Calculated properties

With DFT-LDA, we obtain for fcc copper a D(E) averaged from about 0.2 eV below to about 0.2 eV above EF of 0.286 states/eV per atom, a mean Fermi speed of 11.21 10⁵ m/s, a G_VRH of 62.81 GPa, a VRH Young's modulus of 169.4 GPa, a c11 of 228.8 GPa and a c12 of 164.4 GPa. In the lab, it shows a shear modulus of 48 GPa (bulk), a Young's modulus of 117 GPa (hard temper), a C11 of 168.4 GPa (single crystal, 300 K, adiabatic) and a C12 of 121.4 GPa (single crystal, 300 K).
With GGA-PBEsol, we obtain for monoclinic Mo4NbTi (P2/m) (at 6 GPa) a D(E) averaged from about 0.2 eV below to about 0.2 eV above EF of 0.724 states/eV per atom.
With GGA-PBEsol, we obtain for half-Heusler TiPtGe (F-43m) (-0.8% biaxial strain in the (001) plane) a direction-averaged hole mass mh (harmonic mean) of 0.647 m0, a strain energy of 1.381 meV atom⁻¹ and a mean in-plane normal stress in the tension-positive convention of -1.519 GPa.
Calculations on tetragonal NbSF2 (P4/mmm) (-4.5% biaxial strain in the (001) plane) with GGA-PBEsol yield a calculated electronic band gap of 0.00 eV.
With GGA-PBEsol, we obtain for rhombohedral CuLuO2 (R-3m) (at 1.5 GPa) a V/N of 14.2 Å^3/atom.
Calculations on orthorhombic Mo3TaTi2 (Cmmm) (+1% biaxial strain in the (001) plane) with GGA-PBEsol yield a D(E) averaged from about 0.2 eV below to about 0.2 eV above EF of 1.045 states/eV per atom, a strain energy of 2.335 meV atom⁻¹ and a mean in-plane normal stress in the tension-positive convention of 2.581 GPa.
With GGA-PBE, we obtain for Sn4Se3S (Pm-3m) a calculated electronic band gap of 0.00 eV. In the lab, Sn4Se3S (alloy, Pnma) shows a band gap of 0.94 eV (300 K).
Calculations on trigonal potassium aluminum molybdate (KAlMo2O8) (P-3m1) with HSE06@PBE yield a calculated electronic band gap of 5.67 eV.